Crystal; Space group; System; experiment; Functional; Result
BeCe2As2Te; P-6m2; at 1.5 GPa; -; DFT-PBEsol; "lattice constant a 4.412 Å; lattice constant c 10.59 Å; density 5.269 g/cm³; mean distance to the nearest neighbour 2.511 Å; shortest distance from Be to its first shell of neighbours 2.050 Å; longest distance from Be to its first shell of neighbours 2.050 Å"
Mg2CdZnO4; Pm; -1.6% biaxial strain in the (001) plane; -; DFT-PBE; "lattice constant a 5.304 Å; lattice constant b 3.307 Å; lattice constant c 5.990 Å; density 4.590 g/cm³; mean distance to the nearest neighbour 2.003 Å; shortest distance from Zn to its first shell of neighbours 1.984 Å"
orthorhombic K₂S₃ (dipotassium trisulfide); Cmc2₁; -1.5% biaxial strain in the (001) plane; "K2S3 (Cmc21): a = 7.309, b = 9.914, c = 7.473 Å (diffraction, on the paper's own axes); unstrained K2S3 (Cmc21): density = 2.14 g/cm³"; DFT-PBEsol; "lattice constant a 7.056 Å; lattice constant b 9.852 Å; lattice constant c 7.381 Å; density 2.257 g/cm³; mean distance to the nearest neighbour 2.501 Å; shortest distance from K to its first shell of neighbours 3.044 Å"
tetragonal Au₂NiO₄; I4₁/a; -1% biaxial strain in the (001) plane; -; DFT-PBE; "lattice constant a 5.495 Å; lattice constant c 11.25 Å; density 10.11 g/cm³; mean distance to the nearest neighbour 1.925 Å; shortest distance from O to its first shell of neighbours 1.870 Å; longest distance from O to its first shell of neighbours 2.075 Å"
orthorhombic CdF₃H₃Ti; Pmmm; -2.4% uniaxial strain along [010]; -; DFT-PBEsol; "lattice constant a 3.648 Å; lattice constant b 3.728 Å; lattice constant c 8.637 Å; density 3.114 g/cm³; mean distance to the nearest neighbour 1.835 Å; shortest distance from Cd to its first shell of neighbours 1.824 Å"
IrMoO5; Amm2; -1.5% biaxial strain in the (001) plane; -; DFT-PBE; "lattice constant a 3.727 Å; lattice constant b 3.885 Å; lattice constant c 12.55 Å; density 6.727 g/cm³; mean distance to the nearest neighbour 1.879 Å; shortest distance from O to its first shell of neighbours 1.784 Å"
monoclinic Al₃Cu₄; C2/m; -2% biaxial strain in the (001) plane; unstrained Al3Cu4 (ζ): density = 5.6 g/cm³; DFT (r2SCAN); "lattice constant a 8.319 Å; lattice constant b 2.684 Å; lattice constant c 7.909 Å; density 6.322 g/cm³; mean distance to the nearest neighbour 2.503 Å; shortest distance from Cu to its first shell of neighbours 2.466 Å"
orthorhombic N₃NbTa₂; Imm2; +2.4% biaxial strain in the (001) plane; -; DFT (r2SCAN); "lattice constant a 5.968 Å; lattice constant b 9.250 Å; lattice constant c 5.132 Å; density 11.65 g/cm³; mean distance to the nearest neighbour 2.086 Å; shortest distance from Ta to its first shell of neighbours 2.022 Å"
orthorhombic La₄O₂S₂Se₃; Amm2; -; -; DFT-PBE; "lattice constant a 9.826 Å; lattice constant b 4.196 Å; lattice constant c 13.82 Å; density 5.180 g/cm³; mean distance to the nearest neighbour 2.565 Å; shortest distance from S to its first shell of neighbours 2.627 Å"
monoclinic SrAl₄O₇ (strontium dialuminate); C2/c; -3.6% uniaxial strain along [100]; "SrAl4O7 (C2/c): a = 13.039, b = 9.011, c = 5.536 Å (crystal structure refinement, on the paper's own axes); SrAl4O7 (β, orthorhombic, Cmme): density = 4.84 g/cm³ (single crystal, X-ray density, phase prepared at high pressure)"; DFT-PBEsol; "lattice constant a 12.62 Å; lattice constant b 9.135 Å; lattice constant c 5.578 Å; density 3.296 g/cm³; mean distance to the nearest neighbour 1.810 Å; shortest distance from O to its first shell of neighbours 1.731 Å"
orthorhombic Cr₃Li₅Ta₃; Cmcm; -; -; DFT-PBE; "lattice constant a 8.866 Å; lattice constant b 16.04 Å; lattice constant c 4.953 Å"
trigonal MoNbS₄; P3̄m1; +1.6% biaxial strain in the (0001) plane; -; r2SCAN+D3(BJ); "lattice constant a 3.302 Å; lattice constant c 24.30 Å; density 4.591 g/cm³; mean distance to the nearest neighbour 2.447 Å; shortest distance from S to its first shell of neighbours 2.432 Å; longest distance from S to its first shell of neighbours 2.465 Å"
ScAlN2; P3m1; at 4 GPa; -; DFT-PBE; "lattice constant a 3.319 Å; lattice constant c 5.147 Å; density 3.380 g/cm³; mean distance to the nearest neighbour 1.938 Å; shortest distance from Sc to its first shell of neighbours 2.019 Å; longest distance from Sc to its first shell of neighbours 2.149 Å"
trigonal CGe₂Si₄Sn; P3m1; P3m1 order with 8% unlike pairs; -; DFT-PBEsol; "lattice constant a 3.769 Å; lattice constant c 12.73 Å; density 4.117 g/cm³; mean distance to the nearest neighbour 2.246 Å"
MoCrC2; P63/mmc; +1% biaxial strain in the (0001) plane; -; DFT-PBEsol; "lattice constant a 2.824 Å; lattice constant c 10.81 Å; density 7.645 g/cm³; mean distance to the nearest neighbour 2.084 Å; shortest distance from C to its first shell of neighbours 2.048 Å; longest distance from C to its first shell of neighbours 2.192 Å"
hexagonal As₂InPZn₃; P6̄m2; -; -; DFT-PBE; "lattice constant a 3.992 Å; lattice constant c 10.94 Å; density 5.408 g/cm³; mean distance to the nearest neighbour 2.512 Å"